Calculated properties

r2SCAN+D3(BJ)-ATM predicts that C$_4$H$_6$N$_2$O$_4$ (P$\bar{1}$) has a computed VBM–CBM gap of 3.48 eV. r2SCAN+D3(BJ) gives SiTe$_2$ (P2$_1$/c) a computed VBM–CBM gap of 1.00 eV. AM05 predicts that SnSi$_4$O$_9$ (C2) (at 4.5 GPa) has a computed VBM–CBM gap of 3.42 eV. DFT-LDA gives TaMnNi$_5$Rh (Pmmm) (-0.8% strain applied along the [010] axis) a computed VBM–CBM gap of 0.00 eV. vdW-DF3-opt2 gives Hf4Co2Cu (R-3m) (+2.4% uniaxial strain along [0001]) a computed VBM–CBM gap of 0.00 eV. vdW-DF3-opt2 predicts that Au$_2$CdSnS$_4$ (I$\bar{4}$2m) has a computed VBM–CBM gap of 0.00 eV. DFT (r2SCAN) gives ordered Hf$_{1.5}$Ti$_{0.5}$O (C2/m) (keeping the Hf$_3$ZrO$_2$ lattice) a computed VBM–CBM gap of 0.00 eV. BEEF-vdW gives Co$_2$NiCu$_4$ (P1) a computed VBM–CBM gap of 0.00 eV. DFT (PBEsol) gives FeZn$_2$Al$_6$ (P$\bar{6}$2m) a computed VBM–CBM gap of 0.00 eV. DFT-LDA predicts that Mg2HgS2Te (I-4m2) (on the lattice of Cd2HgS2Te) has a computed VBM–CBM gap of 0.77 eV. GW (G0W0@HSE06) predicts that andalusite (Al$_2$SiO$_5$) has a computed VBM–CBM gap of 8.20 eV. As measured, it has a band gap of 9.2 eV (andalusite, 300 K, normal-incidence specular reflectance). SCAN predicts that ordered Al$_{0.5}$Ga$_{0.5}$N (P3m1) ([0001] axis strained by +2.4%, remaining dimensions unchanged) has a computed VBM–CBM gap of 3.04 eV. DD-RSH-CAM predicts that C4H3N3 (Pc) has a computed VBM–CBM gap of 7.37 eV. DD-r2SCANH predicts that C$_{18}$H$_{16}$Cl$_2$N$_4$Pd (P$\bar{1}$) (at 2 GPa) has a computed VBM–CBM gap of 5.36 eV. mBEEF gives Ti$_3$Fe$_4$In (P4/mmm) a computed VBM–CBM gap of 0.00 eV. B3LYP gives Mg$_4$CdHgS$_6$ (P1) (keeping the Mg$_4$CdHgSe$_6$ lattice) a computed VBM–CBM gap of 2.79 eV. vdW-DF2 predicts that SrPb$_2$SnTe$_3$S (Pm) (-2% strain applied along the [100] axis) has a computed VBM–CBM gap of 0.81 eV. hybrid DFT (HSE06) gives Ba2InGaO5 (Cm) (+0.5% biaxial strain in the (001) plane) a computed VBM–CBM gap of 3.45 eV. AM05 predicts that SrSn3Ti4O12 (Amm2) (-1.5% uniaxial strain along [010]) has a computed VBM–CBM gap of 1.28 eV. HSEsol gives TiGa$_7$ (Fm$\bar{3}$m) ((001) plane strained biaxially by -0.5%) a computed VBM–CBM gap of 0.00 eV. DFT (r2SCAN) predicts that Ta$_3$V$_7$FeAl (P3m1) (keeping the Ta$_3$Mn$_7$FeAl lattice) has a computed VBM–CBM gap of 0.00 eV. GW (G0W0@HSE06) gives Ga2PN (Pmc21) a computed VBM–CBM gap of 1.42 eV. DFT-LDA predicts that Pd$_2$CuGa (P4/mmm) ((001) plane strained biaxially by -0.8%) has a computed VBM–CBM gap of 0.00 eV. HSE06+D3(BJ) gives C$_2$Cl$_6$Se (P2$_1$/m) (at 3 GPa) a computed VBM–CBM gap of 2.29 eV. DFT (r2SCAN) predicts that NaAlZr$_2$O$_6$ (Pmm2) has a computed VBM–CBM gap of 2.90 eV. GAM gives ordered BeZnS$_{0.5}$Te$_{1.5}$ (R3m) a computed VBM–CBM gap of 0.95 eV. rev-vdW-DF2 predicts that ZnGa2GeO6 (P-6m2) has a computed VBM–CBM gap of 0.00 eV. hybrid DFT (HSE06) gives Sn$_7$S$_2$Se$_2$Te$_3$ (C2/m) (+1.5% strain applied along the [100] axis) a computed VBM–CBM gap of 0.00 eV. hybrid DFT (HSE06) predicts that Cd$_2$Zn$_2$Hg$_2$S$_3$Se$_3$ (P1) (P1 ordering, 56% unlike pairs) has a computed VBM–CBM gap of 1.37 eV. hybrid DFT (HSE06) gives Cu$_2$CdSiSe$_3$Te (Cm) (at 0.5 GPa) a computed VBM–CBM gap of 1.43 eV. DFT (r2SCAN) predicts that La$_2$MoO$_6$ (I$\bar{4}$2m) (at 6 GPa) has a computed VBM–CBM gap of 3.87 eV. In the lab, La2MoO6 (I-42m) at ambient pressure shows a band gap of 3.65 eV (powder, absorption edge from reflection spectrum). PBEsol+DMFT predicts that La2PdNiSn2 (P-6m2) has a computed VBM–CBM gap of 0.00 eV.